| Crystal | Symmetry | Case | Method | Calculated energy band gap [eV] | experimental value |
|---|---|---|---|---|---|
| ordered Hf₀.₂₅Ti₀.₇₅O₂ | C222 | under biaxial strain of -2% in the (001) plane | GFN1-xTB (tight binding) | 1.57 | - |
| α-Si₃N₄ | - | (0001)-plane biaxial strain: -3%, cell clamped out of plane | GFN1-xTB (tight binding) | 5.26 | unstrained Si3N4 (P31c): optical gap 5.6 eV (powder, diffuse reflectance edge) |
| SnGeSe2 | R-3m | -2.4% biaxial strain in the (0001) plane | DFT-PBE | 0.00 | - |
| 14H-SiC | - | uniaxially strained by -0.8% along [11̄00] | GFN1-xTB (tight binding) | 2.10 | unstrained SiC (4H, P63mc): band gap 3.27 eV (indirect, exciton gap) |
| Co4HfZrSi4 | C2/m | +2% biaxial strain in the (010) plane | DFT-r2SCAN | 0.00 | - |
| Ta2Cr3CN4 | P3m1 | - | DFT-PBEsol | 0.00 | - |
| OI-HfO₂ | - | - | HSE06@PBE | 5.86 | HfO2 (monoclinic, P21/c): band gap 5.8 eV |
| SrAl2HfO6 | I-42m | - | DFT-HSE06 | 4.85 | - |
| YGaN₂ | Pmc2₁ | - | HSE06@PBE | 2.30 | - |
| ordered Ge₀.₂₅Si₀.₇₅ | P3m1 | under biaxial strain of -1% in the (101̄0) plane | DFT (LDA) | 0.16 | - |
| zinc-blende Si₀.₅Ge₀.₅ | - | under biaxial strain of +0.75% in the (001) plane | GLLB-SC | 0.85 | Si0.5Ge0.5 (alloy, amorphous): optical gap 1.45 eV (film, hydrogenated a-Si,Ge:H, about 50 at.% Ge, glow discharge, Tauc plot) |
| fcc Pt | - | at 8 gigapascals | DFT-r2SCAN | 0.00 | Pt (Fm-3m) at ambient pressure: band gap 0 eV (a metal, no gap) |
| GeSiN₂O | Cm | uniaxially strained by +3% along [010] | PBE+D3(BJ) | 3.22 | - |
| CdSnO₂ | P4mm | fixed MgSnO₂ cell | DFT-PBE | 0.51 | - |
| Ge₅Si | Imm2 | - | DFT-PBE | 0.35 | - |
| BaFBr | P4/nmm | on the lattice of BaFCl | DFT-PBE | 4.76 | unstrained BaFBr (P4/nmm): optical gap 7.6 eV (excitation spectrum threshold) |
| BeLu2P2S | P-6m2 | - | PBE0@PBE | 2.37 | - |
| InAl₅N₆ | P3m1 | [0001], [112̄0] shear strain component = +1.8% | HSE06@PBE | 2.62 | - |
| SnSi7 | Amm2 | +2% biaxial strain in the (001) plane, other dimensions held | PBEsol0 | 1.51 | - |
| YInAlGaO₆ | R3 | - | HSE06@PBE | 4.45 | - |
| Ni₃Sn₂Bi₂ | Cm | uniaxially strained by +1% along [100] | DFT-r2SCAN | 0.00 | - |
| GaAl₂ | I4/mmm | at 7.5 gigapascals | revPBE | 0.00 | - |
| Ce₃SnO₈ | P4/mmm | - | r²SCAN0 | 3.30 | - |
| MoRh | R-3m | +2% biaxial strain in the (0001) plane | PBE+SOC | 0.00 | unstrained MoRh (phase not stated): band gap 0 eV (a metal, no gap) |